Crystal  Symmetry  Case  Functional  Remark  Result  measured
Li2SeI6  R-3, No. 148  2D sheet, 2-layer  LDA  -  CBM depth below vacuum 4.76 eV  -
Hf3TiS3Se5  Pm, No. 6  2D sheet, 1-layer  HISS  -  ionization potential (IP) 6.50 eV  -
UO2F2  R-3m  sheet, 1 layer  rVV10  -  calculated direct band gap 2.330 eV  -
(010)-oriented LuWO4 surface  P2/c, No. 13  5.5 Å slab  PET-OMat-S (machine-learned potential)  -  surface energy γ 0.65 J/m2  -
BaSr2Zn  P4/mmm  (110) surface, 5.6 Å film  SOGGA  doubtful  D(E) averaged from about 0.2 eV below to about 0.2 eV above EF 1.240 states/eV per atom  -
Ba2MgBi2  Cmc21  (110) surface, 9.6 Å film  HSE06  -  ionization potential (IP) 3.06 eV  -
Ba8Rh3Ag  R-3m, No. 166  neutral Ba_i, 24 atoms/cell  MS0  -  D(E) averaged from about 0.4 eV below to about 0.4 eV above EF 0.672 states/eV per atom  -
Au2In3  -  (0001) slab, ca. 13 Å thick, outermost indium exchanged for tin  GAM  -  D(E) averaged from about 0.2 eV below to about 0.2 eV above EF 0.533 states/eV per atom  -
RuNi2Al3  P4/mmm  -  BLYP  doubtful: it includes the strain energy of another functional's geometry  formation energy -0.65 eV/atom  -
(100)-oriented CsGeTaS5 surface  P-1, No. 2  13.2 Å slab  HSE12  -  calculated direct band gap 2.536 eV  -
MgTl2Cl4  C2/m, No. 12  O_Cl (2-fold site), x_O = 8.33%  OFR2  -  M_tot per cell 1 μB; maximum local spin moment 0.278 μB  -
Sn5GeSe6  C2/m  -  MACE-MPA-0 (machine-learned potential)  -  average volume per atom 26.8 Å3/atom  -
K5PtAuO2  P4/mmm, No. 123  neutral H_i, 36 atoms/cell  r²SCAN+D3(BJ)  -  calculated electronic gap between occupied and empty levels 0.000 eV  -
CdZn6Se3Te4  Cm  Bi substituting for Te (site 2 of 4), 1 in 12  r²SCAN  -  lattice parameter a 7.296 angstrom; b-axis length 4.214 angstrom; c lattice constant 24.60 angstrom; mean dopant-site bond length (CN = 4) 2.752 angstrom; lattice volume change on a per-atom basis 0.052 %  -
(100)-oriented Rb2CaCl2I2 surface  I4/mmm, No. 139  5.3 Å slab  HSEsol  -  ionization potential (IP) 6.53 eV  -
CrPt5  -  (010) slab, thickness ≈ 12 Å  LDA  -  D(E) averaged from about 0.2 eV below to about 0.2 eV above EF 1.323 states/eV per atom; spin polarisation of the electronic states near the Fermi level 42.88 %; maximum local spin moment 2.200 μB  -
CoPd3  I4/mmm, No. 139  -  PBEsol+SOC  -  calculated bandgap energy 0.00 eV  -
Sc2TiMnSi2  P-4m2, No. 115  -  MS0  doubtful  D(E) averaged from about 0.2 eV below to about 0.2 eV above EF 0.653 states/eV per atom; spin polarisation of the electronic states near the Fermi level -22.63 %; maximum local spin moment 2.435 μB  -
Sr2PAt  R-3m  -  PBEsol  -  elastic constant C44 18.45 GPa; VRH Poisson's ratio 0.249; speed of sound (longitudinal, polycrystalline) 3.346 km s⁻¹; transverse acoustic velocity vT in polycrystalline form 1.935 km s⁻¹; θD from elastic constants 196.3 K  -
MgZn2SSe2  Cm, No. 8  As_Se (site 3 of 4), 1 out of 8  HSE06  doubtful  calculated widest DOS gap near the Fermi level EF 2.253 eV; M_tot per cell 0.000 μB; maximum local spin moment 0.000 μB  -
Pb6SnSSe6  Cm, No. 8  neutral V_Pb (site 4 of 6), 42 atoms/cell  HSE06  -  calculated widest DOS gap near the Fermi level EF 0.630 eV; calculated electronic gap between occupied and empty levels 0.000 eV  -
Zr3NbPd2  P4/mmm, No. 123  -  r²SCAN  -  D(E) averaged from about 0.2 eV below to about 0.2 eV above EF 1.071 states/eV per atom  -
InGaN2  Cc, No. 9  neutral V_In (site 1 of 2), 32 atoms/cell  r²SCANh  -  calculated widest DOS gap near the Fermi level EF 0.781 eV; calculated electronic gap between occupied and empty levels 0.781 eV; M_tot per cell 3 μB; maximum local spin moment 0.708 μB  In0.5Ga0.5N (alloy, wurtzite, P63mc): band gap = 1.75 eV (film, 295 K, optical absorption)
Ge3Si5C6  P1, No. 1  S_C (site 6 of 6), 1 out of 12  HSE06  doubtful: the cell isn't fully relaxed  substitution energy E_sub 2.35 eV  -